Computed values

## beta-Y2Si2O7 (C2/m)
PBEsol results
cell volume per atom: 13.0 A^3/atom
lab value: volume 12.91 Å³/atom (100 K, diffraction)

## FeRbGe$_{3}$O$_{8}$ (C2)
PBE+U results
cell volume per atom: 17.6 A^3/atom

## CdI2-type cobalt(II) bromide
rev-vdW-DF2 results
cell volume per atom: 23.7 A^3/atom

## NaLaZr2O6 (P4/mmm), at 8 GPa
r2SCAN results
cell volume per atom: 13.3 A^3/atom